Calculated properties

When Br substituting for S in Pt3Bi2S2 (space group I213) (1 in 8) is calculated with PBE, the cell length a is 8.607 Å, the average distance from the dopant site to its 3 nearest neighbors is 2.561 Å and the volume change per atom is 1.605 %.
We ran PBE+D3(BJ) on Mo-site Sc (Sc_Mo) (site 2 of 2) in Mo3VS8 (space group Imm2) (1 of 6 replaced) and found that its cell length a is 3.189 Å, its lattice constant b is 23.74 Å, its cell length c is 5.524 Å, its average distance from the dopant site to its 6 nearest neighbors is 2.480 Å and its volume change per atom is 2.641 %.
When 3R-CuInO2 is calculated with PBEsol, the cell length a is 3.298 Å, the cell length c is 17.27 Å, the theoretical density is 6.442 g/cc, the mean nearest-neighbour distance is 1.911 Å and the smallest interatomic separation is 1.823 Å. When it is measured, a = 3.292, c = 17.388 Å (diffraction).
When Mg2BrCl3 (space group C2/m) is calculated with PBE+D3(BJ), the cell length a is 12.09 Å, the lattice constant b is 7.340 Å, the cell length c is 8.645 Å, the theoretical density is 2.768 g/cc, the mean nearest-neighbour distance is 2.533 Å and the conventional unit cell angle β is 132.7 deg.
We ran PBEsol on LaAs3O9 (space group C222_1) and found that its cell length a is 9.036 Å, its lattice constant b is 11.74 Å and its cell length c is 7.671 Å.
We ran r2SCAN on Al-site Pb (Pb_Al) in Al4AsSb3 (space group I-42m) (dopant: Pb, 12.5%) and found that its cell length a is 6.145 Å, its cell length c is 12.28 Å, its average distance from the dopant site to its 4 nearest neighbors is 2.915 Å and its volume change per atom is 4.494 %.
When Cl-site Se (Se_Cl) in a sheet of Ge4P2BrCl (1 of 4 replaced) is calculated with PBEsol, the cell length a is 3.692 Å, the lattice constant b is 4.404 Å, the z_max − z_min of the atomic positions is 8.357 Å, the average distance from the dopant site to its 2 nearest neighbors is 2.461 Å and the ΔA_atom/A_atom is -1.001 %.
We ran r2SCAN on AuCu3-type YSn3 (space group Pm-3m) and found that its cell length a is 4.697 Å. In the lab, it shows a = 4.667 Å (experimental value quoted from Kawashima et al.).
When Mo2V2SeTe7 (space group P3m1) is calculated with r²SCAN+rVV10, the cell length a is 3.545 Å and the cell length c is 27.75 Å.
We ran PBE on wurtzite SiGe and found that its cell length a is 3.943 Å, its cell length c is 6.512 Å, its theoretical density is 3.815 g/cc, its mean nearest-neighbour distance is 2.419 Å and its average bond length from Ge to its 4 closest atoms is 2.424 Å.
We ran PBE on Ba2YTi3O8 (space group P4/mmm) and found that its cell length a is 3.992 Å and its cell length c is 11.55 Å.
When Te-site Bi (Bi_Te) in Sn2SSe2Te (space group P3m1) ((0001) biaxial strain ε∥ = -1% (ordered-cell indexing), 1 of 4 sublattice sites) is calculated with PBE+D3(BJ), the cell length a is 3.816 Å and the volume change per atom is -0.168 %.
We ran PBE on Cd substituting for Ga in Cu2InGaSe4 (space group I-4) (1 in 4) and found that its cell length a is 5.775 Å, its cell length c is 11.68 Å, its average distance from the dopant site to its 4 nearest neighbors is 2.651 Å and its volume change per atom is 1.107 %.
When N substituting for O in CuO (space group P42/mmc) (1 in 16) is calculated with PBE, the cell length a is 2.946 Å, the cell length c is 5.141 Å, the average distance from the dopant site to its 4 nearest neighbors is 1.914 Å and the volume change per atom is -0.384 %.
We ran PBEsol on RuCoSi2 (space group P4/mmm) and found that its cell length a is 2.875 Å, its cell length c is 5.525 Å, its theoretical density is 7.860 g/cc, its mean nearest-neighbour distance is 2.434 Å and its smallest interatomic separation is 2.408 Å.
We ran PBE on thortveitite (Sc2Si2O7) and found that its cell length a is 6.551 Å, its lattice constant b is 8.578 Å and its cell length c is 4.733 Å. In the lab, it shows a = 6.505, b = 8.501, c = 4.68 Å (295 K, powder X-ray diffraction, on the paper's own axes).
We ran PBEsol on Hg-site Ga (Ga_Hg) in Ba2CuHgS4 (space group P4/mmm) (1 of 4 replaced) and found that its cell length a is 4.583 Å, its cell length c is 10.76 Å, its average distance from the dopant site to its 2 nearest neighbors is 2.086 Å and its volume change per atom is 1.180 %.
When FeAl2F9 (space group P-3m1) is calculated with PBE, the cell length a is 5.289 Å and the cell length c is 6.507 Å.
When WMoN2 (space group Imm2) is calculated with PBE, the cell length a is 2.871 Å, the lattice constant b is 5.750 Å, the cell length c is 4.973 Å, the theoretical density is 12.45 g/cc, the mean nearest-neighbour distance is 2.171 Å and the smallest interatomic separation is 2.171 Å.
When HfZrS4 (space group I-4m2) is calculated with r2SCAN, the cell length a is 5.048 Å, the cell length c is 11.18 Å, the theoretical density is 4.640 g/cc, the mean nearest-neighbour distance is 2.522 Å and the smallest interatomic separation is 2.507 Å.
When GeSi2 (space group Cm) is calculated with PBEsol, the cell length a is 6.741 Å, the lattice constant b is 11.68 Å and the cell length c is 6.738 Å.
We ran PBE+D3(BJ) on Sn-site In (In_Sn) in NbSn2S6 (space group P-3m1) (dopant: In, 12.5%) and found that its cell length a is 3.558 Å, its cell length c is 17.19 Å, its average distance from the dopant site to its 6 nearest neighbors is 2.584 Å and its volume change per atom is -0.534 %.
When As-site S (S_As) in Rb2Zn3GeAs4 (space group C222) (dopant: S, 25%) is calculated with PBEsol, the cell length a is 5.880 Å, the lattice constant b is 14.05 Å, the cell length c is 5.877 Å, the average distance from the dopant site to its 4 nearest neighbors is 2.502 Å and the volume change per atom is 0.298 %.
When CaCuP (space group P63/mmc) is calculated with PBE, the cell length a is 4.035 Å, the cell length c is 7.919 Å, the theoretical density is 4.002 g/cc, the mean nearest-neighbour distance is 2.572 Å and the smallest interatomic separation is 2.330 Å. As measured, it has a = 4.055 Å (X-ray diffraction).